First-principles data

Formula, Space group, Case, experimental value, Theory, Remark, Computed band gap [eV]
α-Na2CO3, -, ε_biax = -0.5% in the (0001) plane, -, HSE06, -, 5.0
SnFe10Ge, "C2/m, #12", -, -, PBEsol, -, 0.0
Al2GaScO6, "P-3m1, #164", +1.5% uniaxial deformation along [0001], -, GW (G0W0 from PBE), -, 5.4
Ir21B6Sn2, "Fm-3m, #225", -, -, revTPSS, -, 0.0
SiP, "Pnnm, #58", at 8 GPa, SiP (Cmc21) at ambient pressure: band gap 1.71 eV, PBEsol, -, 0.0
Ni4CoY2Si3, "P-4m2, #115", -1% uniaxial deformation along [100], -, TPSS, -, 0.0
PdNiPt2Se8, "P-1, #2", -, -, HSE12, -, 0.0
SrMnCl4, P2/m, spins parallel, -, rev-vdW-DF2, -, 2.0
In7As3Sb4, "R3, #146", -, -, SOGGA11, doubtful: so small a gap may close between the k-points, 0.1
wurtzite-stannite HgAg2GeS4, -, -, -, LDA, doubtful: the gap is so narrow that the bands may be crossed or inverted, 0.1
antiperovskite Ca3SnO, Pm-3m, "+1.5% uniaxial strain along [111], other dimensions held", -, LDA, doubtful, 0.0
CrCdTlBr6, "P312, #149", at the lattice parameters of TlCdCrCl6, -, HSE06, -, 1.9